Calculated properties

r2SCAN+U+rVV10 predicts that triclinic LiCrF$_{6}$ in P$\bar{1}$, #2 has a calculated band gap of 0.72 eV.

r2SCAN meta-GGA predicts that orthorhombic AlIrO$_{4}$ in Cmmm, #65 has a formation enthalpy of -1.84 eV atom⁻¹.

DD-r2SCANH with spin-orbit coupling predicts that RbF in Pm-3m has a calculated band gap of 11.83 eV. Experiment gives RbF (Fm-3m) a band gap of 10.3 eV.

HSE06 hybrid DFT predicts that rhombohedral HgSi$_{2}$O$_{4}$ in R$\bar{3}$m, #166 has a calculated band gap of 2.90 eV.

r2SCAN meta-GGA gives a neutral vacancy on the nitrogen sublattice (V$_\text{N}$) in monoclinic Ca$_{2}$PaN$_{3}$ in C2/c, #15 (N-rich conditions) a formation energy E$_{f}$ of 4.16 eV.

r2SCAN+rVV10 predicts that monoclinic Ti$_{3}$Ge$_{7}$TcSiF$_{32}$ in Cm, #8 (remark: the magnetic order is undecided) has a net magnetization of 0.11 μB/atom.

r2SCAN meta-GGA predicts that monoclinic La$_{2}$CdPdO$_{6}$ in P2$_{1}$/c, #14 has a net magnetization of 0.00 μB/atom.

r2SCAN+U predicts that monoclinic PbCu$_{6}$MnW$_{8}$O$_{32}$ in C2, #5 has a formation enthalpy of -1.81 eV atom⁻¹.

r2SCAN meta-GGA gives triclinic MoPoO$_{5}$ in P$\bar{1}$, #2 a modulus of elasticity in shear of 28 GPa and an elastic modulus of 72 GPa.

r2SCANh gives BaSr3Te2Se2 in R-3m a formation enthalpy of -2.23 eV atom⁻¹.

DD-RSH-CAM with spin-orbit coupling gives rhombohedral GaSn$_{2}$TaO$_{6}$ in R3, #146 a calculated band gap of 3.78 eV.

r2SCAN meta-GGA predicts that triclinic K$_{2}$Ca$_{4}$Si$_{8}$O$_{21}$ in P$\bar{1}$, #2 has a calculated minimum direct energy gap of 5.30 eV.

r2SCAN meta-GGA gives orthorhombic Co$_{3}$OsIr$_{2}$ in Amm2, #38 a largest atomic magnetic moment of 1.81 Bohr magnetons, a J$_{s}$ of 0.82 T, an unsigned degree of spin polarisation at E$_{F}$ of 5 % and a magnetic energy difference ΔE = E$_{other}$ − E$_{FM}$ (lowest-energy other order) of 17 meV per magnetic atom.

r2SCAN meta-GGA predicts that monoclinic CsBaBi$_{2}$Nb$_{3}$O$_{12}$ in Cm, #8 has an incompressibility of 76 GPa.

r2SCAN+rVV10 gives hexagonal LiMgB$_{3}$C$_{3}$ in P6$_{3}$22, #182 a net magnetization of 0.00 μB/atom.

r2SCAN+rVV10 predicts that tetragonal Li$_{4}$Cd$_{3}$Ga in P$\bar{4}$m2, #115 has an incompressibility of 44 GPa.

r2SCAN meta-GGA gives triclinic BiZr$_{7}$W$_{16}$O$_{64}$ in P1, #1 a formation enthalpy of -2.56 eV atom⁻¹.

r2SCAN meta-GGA predicts that a (001) slab of DyCo2Ga in Pmma (remark: on (001), N next to Dy, H to Dy and Ga) has a ΔE‡_diss from NH$_{3}$(g) (r²SCAN) of 0.08 eV, a ΔE‡_diss(NH$_{3}$*, r²SCAN) of 1.07 eV, a DFT-r2SCAN transition-state energy for bond cleavage in NH$_{3}$ of 0.08 eV and a dissociative chemisorption energy of NH$_{3}$ with fragments on neighbouring sites at the r²SCAN level of -1.11 eV.

B3LYP gives trigonal CdZnO$_{2}$ in P3m1, #156 a net magnetization of 0.00 μB/atom.

HSE06 hybrid DFT predicts that monoclinic CaSmAlTiO$_{6}$ in Pc, #7 (remark: 4f levels left out) has a calculated minimum direct energy gap of 4.96 eV and a bandgap calculated with spin–orbit coupling (SOC) of 4.94 eV.

r2SCAN meta-GGA predicts that tetragonal Bi$_{2}$Ti$_{5}$O$_{4}$ in I4/mmm, #139 has a V/N of 16.3 Å^3/atom.

r2SCAN0 predicts that takedaite (Ca$_{3}$(BO$_{3}$)$_{2}$) has a V/N of 11.4 Å^3/atom. As measured, Ca3(BO3)2 (R-3c) has a volume of 11.59 Å³/atom (diffraction).

r2SCAN meta-GGA gives tetragonal Hf$_{2}$MnPb$_{2}$ in I4/mmm, #139 a formation enthalpy of 0.03 eV atom⁻¹.

r2SCAN+rVV10 gives triclinic PbTe$_{23}$S$_{12}$O$_{84}$ in P1, #1 a formation enthalpy of -1.26 eV atom⁻¹.

the RPA on formation and cohesion (on r2SCAN's orbitals) predicts that hexagonal AlO(OH) in P6$_{3}$mc, #186 has an energy of formation from the elements within the RPA of -2.52 eV atom⁻¹ and an E$_{coh}$ (RPA) of 5.14 eV atom⁻¹. In experiments on AlO(OH) (boehmite, Cmcm), the formation enthalpy is -1000 kJ/mol (298 K).

r2SCAN meta-GGA gives orthorhombic Hf$_{2}$GeSb in Cmcm, #63 a calculated band gap of 0.00 eV.

r2SCAN+rVV10 gives silver in an interstitial position (Ag$_\text{i}$) in monoclinic Hg$_{2}$ScIn$_{3}$Sn$_{2}$S$_{12}$ in C2/m, #12 a relaxation volume of one Ag interstitial of 11.6 Å^3 and a net cell magnetic moment change ΔM for one added Ag atom of 0.00 Bohr magnetons.

r2SCAN meta-GGA gives monoclinic RbKHfO$_{2}$(O$_{2}$) in P2$_{1}$/c, #14 an energy gain upon hole self-trapping of 1.47 eV, a position of the hole polaron level relative to the valence band edge of 3.03 eV and a depth of the small hole polaron state localised on oxygen of 3.03 eV.

r2SCAN meta-GGA gives CeTh6HfO16 in F-43m a modulus of elasticity in shear of 66 GPa and an elastic modulus of 174 GPa.

DFT (PBEsol) gives Ba2Sc2O5 in P4/mmm a V/N of 15.3 Å^3/atom.

r2SCAN meta-GGA gives orthorhombic ThTc in Cmcm, #63 a modulus of elasticity in shear of 13 GPa and an elastic modulus of 38 GPa.

r2SCAN meta-GGA gives BaSc4Ir3Cu in P4/nmm an incompressibility of 31 GPa.